We ran DFT (PBE) on hcp Ag and found that its volume is 17.8 Å³ per atom. In experiments on Ag (P63/mmc), the volume is 17.81 Å³/atom (diffraction).
When TaO2 (Pa-3) (on the lattice of RuO2) is calculated with MACE-MPA-0 (machine-learned potential), the shear modulus (Hill average) is 45.66 GPa, the Young's modulus (Hill average) is 132.2 GPa, the elastic constant C11 is 529.7 GPa, the elastic constant C12 is 375.1 GPa, the elastic constant C44 is 31.63 GPa and the Poisson's ratio (Hill average) is 0.448.
We ran DFT (PBEsol) on HfWO5 (Pmn21) (on the lattice of TiWO5) and found that its computed smallest direct gap is 0.871 eV.
We ran DFT (PBEsol) on FeNi<sub>2</sub>Pd (P4/mmm) (remark: doubtful) and found that its mean Fermi velocity is 2.842 10⁵ m/s.
We ran DFT (PBEsol) on YBi2O4Cl (P4/mmm) (+2.25% biaxial strain in the (110) plane, other dimensions held) and found that its static dielectric constant is 32.7.
We ran rigid-ion Morse (force field) on Ba<sub>3</sub>O<sub>9</sub>Ti<sub>2</sub>Zr (Pmm2) (ε_[001] = -1%, uniaxial) (remark: doubtful) and found that its volume is 13.5 Å³ per atom.
We ran DFT-LDA on AlAs<sub>3</sub>In<sub>2</sub> (P3m1) and found that its volume is 25.5 Å³ per atom.
When AgBi<sub>3</sub>Na<sub>2</sub>S<sub>6</sub> (C2/m) is calculated with DFT (PBE), the formation energy is -0.58 eV per atom.
When wurtzite ZnTe (P63mc) (+0.8% biaxial strain in the (0001) plane) is calculated with PET-OMat-S (machine-learned potential), the energy relative to the unstrained cell is 1.081 meV/atom and the mean in-plane stress, positive in tension is 0.724 GPa.
We ran AM05 on AlB3P4 (P-43m) and found that its volume is 13.9 Å³ per atom.
When Hf<sub>3</sub>N<sub>8</sub>Si<sub>3</sub> (Imm2) is calculated with r2SCAN meta-GGA, the electron effective mass is 0.53 electron masses.
We ran MACE-MPA-0 (machine-learned potential) on Ni<sub>3</sub>O<sub>6</sub>S (R3) (remark: not the ground state) and found that its shear modulus (Hill average) is 96.68 GPa, its Young's modulus (Hill average) is 253.7 GPa, its elastic constant C11 is 384.9 GPa, its elastic constant C12 is 171.5 GPa, its elastic constant C13 is 138.8 GPa and its elastic constant C33 is 359.7 GPa.